HSE06 run on KNa2TlBrCl3 (Pm), ε_biax = +3% in the (001) plane finished: lattice parameter a = 7.659 Å, b = 4.426 Å, length of lattice vector c = 7.457 Å, density ρ = 3.322 g/cc, ⟨d_NN⟩ = 3.000 Å, shortest Br–neighbor distance in the first coordination shell = 3.041 Å
PBEsol run on Al2PAsO8 (Cmmm), shear strain of +2.4% between the [001] and [100] directions finished: calculated direct band gap = 1.803 eV
r²SCAN+rVV10 run on Sr3Ca3PbS8 (R-3m) finished: volume = 26.3 Å3/atom
PBEsol run on La2CuGaSb (P4/mmm) finished: lowest zone-center optical phonon frequency (negative if imaginary) = 20.23 cm^-1
LDA run on zinc-blende GaN (F-43m) finished: volume = 11.5 Å3/atom [measured: GaN (P63mc): volume = 11.52 Å³/atom (diffraction)]
PET-OMAD-S (machine-learned potential) run on Heusler Rh2CuSn (Fm-3m) finished: volume = 14.3 Å3/atom [measured: volume = 14.51 Å³/atom (diffraction)]
r2SCAN run on Gd2S3-type scandium(III) oxide finished: volume = 10.3 Å3/atom [measured: Sc2O3 (Ia-3): volume = 11.96 Å³/atom (diffraction)]
AM05 run on Ba3La3AlGa2Si3 (C2) finished: density of states N(E) averaged over approximately E_F ± 0.4 eV = 0.727 states/eV per atom
r2SCAN run on Cu3Te2 (P-3m1), fixed Ag3Te2 cell finished: bulk resistivity × MFP, c direction = 24.59 10⁻¹⁶ Ω m²
MS1 run on NaBaScWO6 (F-43m) finished: volume = 13.3 Å3/atom
PBEsol run on ZnSiSb2 (Pna21) finished: calculated energy band gap = 0.36 eV
rVV10 run on Mo3Se3S2Te (P1) finished: volume = 21.8 Å3/atom
HSE06 run on Co2Ge2STe3 (R3m), fixed Sn2Ge2STe3 cell finished: highest spin magnetic moment among all atomic sites = 1.927 μB
PBEsol run on Nb2TiNi (P4mm) (remark: doubtful: the cell is unstable against strain in DFT) finished: C11 = 235.8 GPa, C12 = 115.0 GPa, C13 = 164.6 GPa, C33 = 232.3 GPa, C44 = 40.11 GPa
PET-OMAD-S (machine-learned potential) run on ScZrRhCu (F-43m), ε_biax = +0.75% in the (001) plane finished: lowest zone-center optical phonon frequency (negative if imaginary) = 71.23 cm^-1
BLYP run on rock-salt rubidium chloride (Fm-3m) finished: E_form = -2.22 eV atom⁻¹ [measured: formation enthalpy = -2.25 eV/atom (298 K)]